* vacancy-ordered double perovskite Cs2TeBr6 (space group Fm-3m): revTPSS formation energy -1.15 eV per atom
* LiNO3 (space group R-3c): vdW-DF2 formation energy -1.03 eV per atom; vs measured: formation enthalpy = -481.58 kJ/mol (298 K)
* MnPt (space group P4/mmm): revPBE formation energy -0.54 eV per atom
* CsCl-type ScPd: PBEsol formation energy -0.90 eV per atom; vs measured: formation enthalpy = -178 kJ/mol (give or take 0.023, by direct synthesis calorimetry)
* tetragonal CsAuI3 perovskite (space group I4/mmm): HSE06 formation energy -0.80 eV per atom
* Na2SO3 (space group P-3): rev-vdW-DF2 formation energy -1.77 eV per atom; vs measured: formation enthalpy = -263.1 kcal/mol (298 K)
* CaGeO3 perovskite (space group Pnma): r2SCANh formation energy -2.48 eV per atom; vs measured: CaGeO3 (triclinic, P-1): formation enthalpy = -1285.3 kJ/mol, or -2.6642 eV/atom (298 K)
* β-CdP2 (space group P43212): r2SCAN+D4 formation energy -0.19 eV per atom
* zinc-blende AlAs (space group F-43m): r2SCAN formation energy -0.63 eV per atom; vs measured: formation enthalpy = -120 kJ/mol, or -0.6 eV/atom
* CrC6O6 (space group Pnma): HSEsol formation energy -0.69 eV per atom
* CsLu7Se11 (space group Cmce): vdW-DF-cx formation energy -1.82 eV per atom
* orthorhombic SiS2: PBEsol formation energy -0.67 eV per atom; vs measured: formation enthalpy = -250.6 kJ/mol (298 K)
* CaFeSi2O6 hedenbergite: r2SCAN formation energy -2.80 eV per atom; vs measured: formation enthalpy = -2838.8 kJ/mol, or -2.9422 eV/atom (hedenbergite, 298.15 K)
* Ca2N (space group R-3m): revPBE+D3 formation energy -0.81 eV per atom
* SmScO3 (space group Pnma): optB86b-vdW formation energy -3.73 eV per atom
* ScSI (space group Pmmn): B3LYP (remark: it relaxed far from the starting structure) formation energy -1.93 eV per atom